Calculated properties

PON in I4̄3m was studied in r2SCAN, where its α_V/3 at 300 K (r2SCAN, full QHA) equals 2.6 10⁻⁶/K and its absolute ratio of negative- to positive-Grüneisen mode contributions to thermal expansion at 300 K, calculated with r²SCAN equals 45 %. The (211) surface of Ca7ZrTi8N16 in P4mm was studied in r2SCAN, where its E_surf equals 1.3 J/m^2. Within HSE06, Zn₃Ga₃N₅ in P2/m is found to have a calculated electronic band gap of 1.1 eV. Within Boltzmann equation in the hybrid HSE06, with V's mass set to 180.9, LiCu₂VS₄ in P4̄2m (temperature: 300, mass of: V, mass: 180.9) is found to have a proportion of lattice thermal conductivity due to interband phonon tunnelling at 300 K (Boltzmann transport, HSE06, modified mass for one element) of 1.09 %, a HSE06-BTE ratio of four-phonon to total scattering for heat-conducting modes at T = 300 K, with the mass of one atomic species altered of 16.0 %, a MFP above which phonons carry half of the heat at 300 K (HSE06 Boltzmann transport, mass of one element altered) of 103.0 nm, a HSE06 phonon BTE thermal conductivity in the a direction at 300 K with a modified mass for one atomic species of 9.34 W/(m·K), a HSE06 phonon thermal conductivity in the b direction at 300 K from Boltzmann transport theory with one element's mass artificially altered of 9.34 W/(m·K) and a c-axis lattice thermal conductivity κ_l at T = 300 K from Boltzmann transport with the HSE06 hybrid functional and a modified mass for one element of 3.19 W/(m·K). The (001) surface of Ag2HgSiTeS3 in Cm was studied in r²SCAN+rVV10 (remark: may be polar), where its E_surf equals 0.9 J/m^2. Within strained cells' levels (r²SCAN, without spin-orbit coupling), Zn₂SnSb₂I₂ in P4̄m2 (temperature: 600, bands: hse06, carriers: electrons, doping: 19) is found to have a deformation potential Ξ of the conduction band of 3.0 eV. Within r²SCANh, BaZnOS in Cmcm is found to have a volume per atom of 19 Å3/atom. Measurements on it find a volume of 19.47 Å³/atom (240 K, diffraction). Within HSE06, Ag6Cd3Sb4Se9S3 in R3 is found to have a calculated smallest valence-to-conduction band separation at the same k-point of 1.59 eV and a bandgap calculated with spin–orbit coupling (SOC) of 1.22 eV. Li3Ta3OS2F12 in Cmcm was studied in r²SCANh, of the electrons alone, at long wavelengths, where its optical birefringence equals 0.169 and its refr. index equals 1.509. ThAl₃C₃ in P6₃/mmc was studied in r²SCAN, from the optical spectrum, where its plasma frequency ω_p of the free electrons equals 3.36 eV. Within Meep, on r²SCAN+rVV10 with the gap of G0W0 from r²SCAN, CsRbMgCd₂Te₄ in Ima2 (gap: G0W0, wavelength: 248, period: 100, width: 30, height: 150) is found to have a 248 nm extinction ratio as a wire-grid polarizer of 34.0 dB and a wire grid polarizer transmission (248 nm) of 41 %. Cu₃PSe₂S₂ in Pmn2₁ was studied in r²SCAN+rVV10, where its volume per atom equals 18 Å3/atom. Ba₈In₈O₁₉ in Cm was studied in r2SCAN, where its compression modulus equals 96 GPa. VWO₅ in P1̄ was studied in r²SCAN+U, where its maximum local moment m_max equals 0.71 μ_B, its volume magnetization μ_0M equals 0.00 T and its magnetic energy difference ΔE = E_other − E_FM (lowest-energy other order) equals -4 meV per magnetic atom. Be₄IrO₇ in F4̄3m was studied in r2SCAN, where its volume per atom equals 9 Å3/atom. Zr₅CuAlTe₂ in Cmc2₁ was studied in r²SCAN+rVV10, where its modulus of rigidity equals 45 GPa and its tensile modulus equals 117 GPa. Within HSE06, AgBe₃AlO₅ in R3m is found to have a calculated smallest valence-to-conduction band separation at the same k-point of 4.20 eV. Ba₄Mg₂B₃C₉O₁₅N₉ in R3 was studied in HSE06, where its calculated electronic band gap equals 5.8 eV. Within r2SCAN, CuAlOTe in P4/nmm is found to have a volume per atom of 16 Å3/atom. Within r²SCAN+U, Cu₃Nb₂O₈ in P1̄ is found to have a mass per unit volume of 5.59 g/cm3 and an energy above the convex hull of competing phases of 16 meV atom⁻¹. Within HSE06, Li₂CuVO₄ in Pmn2₁ is found to have a calculated smallest valence-to-conduction band separation at the same k-point of 3.12 eV, a mass per unit volume of 3.64 g/cm3 and an energy above the convex hull of competing phases of 22 meV atom⁻¹. Within r²SCAN+rVV10, the LiBaAgSiTe₄ (121) surface in I4̄ is found to have an E_surf of 0.4 J/m^2. Within r2SCAN, the (10-10) surface of WReSi2 in P-6m2 is found to have an E_surf of 2.7 J/m^2. the NaLiMgSiS₄ (010) surface in Pc was studied in r²SCAN+rVV10, where its E_surf equals 0.5 J/m^2.